{"compound": "AlRhLa2", "space_group": "No. 38", "method": "DFT-r2SCAN", "mean atomic volume [Å³/atom]": 26}
{"compound": "Pu5NaCl12", "space_group": "No. 12", "method": "r2SCAN+rVV10", "mean atomic volume [Å³/atom]": 26}
{"compound": "NiAsTe", "space_group": "No. 31", "method": "DFT-r2SCAN", "mean atomic volume [Å³/atom]": 19}
{"compound": "Bi2Ga2Au3", "space_group": "No. 12", "method": "DFT-r2SCAN", "mean atomic volume [Å³/atom]": 24}
{"compound": "Y6CN2S2", "space_group": "No. 12", "method": "DFT-r2SCAN", "mean atomic volume [Å³/atom]": 19}
{"compound": "MnTlF6", "space_group": "No. 2", "method": "r2SCAN+U", "mean atomic volume [Å³/atom]": 14}
{"compound": "SrAgZn2", "space_group": "Pmn21", "method": "DFT-r2SCAN", "mean atomic volume [Å³/atom]": 23}
{"compound": "ZnSc2La", "space_group": "No. 71", "method": "DFT-r2SCAN", "mean atomic volume [Å³/atom]": 25}
{"compound": "Mo2Ta3B6", "space_group": "No. 65", "method": "DFT-r2SCAN", "mean atomic volume [Å³/atom]": 10}
{"compound": "Fe11MoY", "space_group": "No. 44", "method": "DFT-r2SCAN", "mean atomic volume [Å³/atom]": 13}
{"compound": "RhLa6Cl11", "space_group": "No. 12", "method": "r2SCAN+rVV10", "mean atomic volume [Å³/atom]": 28}
{"compound": "phosphammite (N2H9PO4)", "method": "r2SCAN+rVV10", "mean atomic volume [Å³/atom]": 8, "experiment": "volume 8.52 Å³/atom (diffraction)"}
{"compound": "GaRhCoMg", "space_group": "No. 216", "method": "DFT-r2SCAN", "mean atomic volume [Å³/atom]": 13}
{"compound": "CaFrI3", "space_group": "No. 194", "method": "r2SCAN+rVV10", "mean atomic volume [Å³/atom]": 45}
{"compound": "C22H24N4O10", "space_group": "No. 2", "method": "r2SCAN+rVV10", "mean atomic volume [Å³/atom]": 9}
{"compound": "Ba2TaAs3", "space_group": "Cmce", "method": "r2SCAN+rVV10", "mean atomic volume [Å³/atom]": 32}
{"compound": "MnNaP2O7", "space_group": "No. 4", "method": "r2SCAN+U", "mean atomic volume [Å³/atom]": 12, "experiment": "MnNaP2O7 (P-1): volume 12.18 Å³/atom (diffraction)"}
{"compound": "Zn4LaCa", "space_group": "No. 216", "method": "DFT-r2SCAN", "mean atomic volume [Å³/atom]": 20}
{"compound": "Al2ZnS4", "space_group": "No. 82", "method": "DFT-r2SCAN", "mean atomic volume [Å³/atom]": 21, "experiment": "Al2ZnS4 (Fd-3m): volume 17.88 Å³/atom (diffraction)"}
{"compound": "SnAu2K2S4", "space_group": "No. 2", "method": "r2SCAN+rVV10", "mean atomic volume [Å³/atom]": 26, "experiment": "volume 26.85 Å³/atom (diffraction)"}
{"compound": "ScBiO3", "space_group": "No. 14", "method": "DFT-r2SCAN", "mean atomic volume [Å³/atom]": 14, "experiment": "ScBiO3 (C2): volume 13.73 Å³/atom (diffraction)"}
{"compound": "Al6Ga5Ag", "space_group": "No. 12", "method": "DFT-r2SCAN", "mean atomic volume [Å³/atom]": 17}
{"compound": "C5H8ClNO3", "space_group": "P212121", "method": "r2SCAN+rVV10", "mean atomic volume [Å³/atom]": 10, "experiment": "volume 10.65 Å³/atom (293 K, diffraction)"}
{"compound": "SnTi4C2Te", "space_group": "No. 187", "method": "DFT-r2SCAN", "mean atomic volume [Å³/atom]": 15}
{"compound": "ZnPd3Ni", "space_group": "No. 12", "method": "DFT-r2SCAN", "mean atomic volume [Å³/atom]": 14}
{"compound": "Ni3Sr2Ge2", "space_group": "No. 51", "method": "DFT-r2SCAN", "mean atomic volume [Å³/atom]": 20}
{"compound": "In3Cr2Sc4C3", "space_group": "No. 15", "method": "DFT-r2SCAN", "mean atomic volume [Å³/atom]": 16}
{"compound": "SrB2O4", "space_group": "No. 9", "method": "DFT-r2SCAN", "mean atomic volume [Å³/atom]": 11, "experiment": "SrB2O4 (Pbcn): volume 12.26 Å³/atom (293 K, diffraction)"}
{"compound": "VCrRh2", "space_group": "P4/mmm", "method": "DFT-r2SCAN", "mean atomic volume [Å³/atom]": 13}
{"compound": "BaP3", "space_group": "No. 12", "method": "DFT-r2SCAN", "mean atomic volume [Å³/atom]": 25}
{"compound": "Np3NaRb4O12", "space_group": "No. 229", "method": "DFT-r2SCAN", "mean atomic volume [Å³/atom]": 16}
{"compound": "VMgFrF6", "space_group": "No. 74", "method": "r2SCAN+U", "mean atomic volume [Å³/atom]": 16}